How well do first-principles methods describe green phase BaLu2CuO5?

Volume. Calculations give 13.14 Å³/atom with r2SCAN+U and 13.12 Å³/atom with DFT (r2SCAN). In the lab it is 13.18 Å³/atom (diffraction).